formula & space group & system & method & remark & result & expt. \\
\hline
WMoS4 & P-6m2 & +1% biaxial strain in the (0001) plane & PET-OMat-S+D3(BJ) (machine-learned potential) & - & average volume per atom 17.8 Å³/atom & - \\
B2 PdAl & Pm-3m, No. 221 & - & DFT-LDA & - & density of states N(E) averaged over approximately EF ± 0.2 eV 0.309 states/eV per atom; Fermi-surface average of vF 10.58 10⁵ m/s; arithmetic mean of the Voigt and Reuss shear moduli 57.17 GPa; Hill Young's modulus EH 155.4 GPa; C11 221.0 GPa; C12 165.6 GPa & - \\
ZnCd2SSe2 & Imm2, No. 44 & - & PET-OMat-S (machine-learned potential) & - & average volume per atom 26.3 Å³/atom & - \\
Ga3Se2S & - & 2D sheet, ε_biax = +3% in plane & AM05 & - & IP 5.74 eV & - \\
γ-zirconium monohydride & - & - & DFT (PBE) & - & a-axis lattice constant 3.230 angstrom; lattice parameter c 5.025 angstrom; theoretical density 5.845 g cm⁻³; average distance from each atom to its closest neighbor 2.046 angstrom; d_min(Zr–first shell) 2.046 angstrom; longest Zr bond length in the first coordination shell 2.046 angstrom & a = 3.243, c = 4.948 Å (diffraction) \\
TiSiC2 & P63mc, No. 186 & - & TPSS & - & ΔEf -0.17 eV atom⁻¹ & - \\
W2Ti2Si3Ge & Pmm2, No. 25 & -1% biaxial strain parallel to (010) & DFT (PBEsol) & - & longest Ti bond length in the first coordination shell 3.011 angstrom; (010) out-of-plane strain 0.783 % & - \\
SnGe & Fm-3m, No. 225 & - & PW91 & - & density of states N(E) averaged over approximately EF ± 0.2 eV 0.557 states/eV per atom & - \\
WMoS2Se2 & P-3m1, No. 164 & uniaxial [1-100] strain of -1% & GFN1-xTB (tight binding) & doubtful: it relaxed to a cell whose proportions differ from the given one's by over 8% & average electron effective mass 0.96 m_0 & - \\
Pb4SnS4Te & R3m, No. 160 & uniaxial [010] strain of +4.5% & PET-OMat-S (machine-learned potential) & - & strain energy per atom 7.870 meV per atom; uniaxial stress (+ tensile, − compressive) 2.038 GPa & - \\
CdHgS2 & P3m1, No. 156 & uniaxial [0001] strain of -2% & DFT (PBEsol) & - & lowest zone-center optical phonon frequency (negative if imaginary) 31.00 1/cm & - \\
KNbO3 & P4mm & - & GW (G0W0 from PBEsol) & - & calculated band gap 2.86 eV & - \\
Hg5S4Se & R3m & - & DFT (PBE) & doubtful: it includes the strain energy of another functional's geometry & ΔEf -0.15 eV atom⁻¹ & - \\
Ga2AlAs3 & Imm2 & -0.8% uniaxial strain along [010] & GFN1-xTB (tight binding) & - & average volume per atom 23.1 Å³/atom & - \\
ScGaTe2H2 & Pmm2, No. 25 & - & DFT-LDA & - & ΔEf -0.46 eV atom⁻¹ & - \\
Al2PAs & R3m, No. 160 & +2% equibiaxial strain in (0001), other strain components zero & PET-MAD-S 1.6 (machine-learned potential) & - & strain energy per atom 9.461 meV per atom; mean in-plane stress (negative in compression) 3.359 GPa & - \\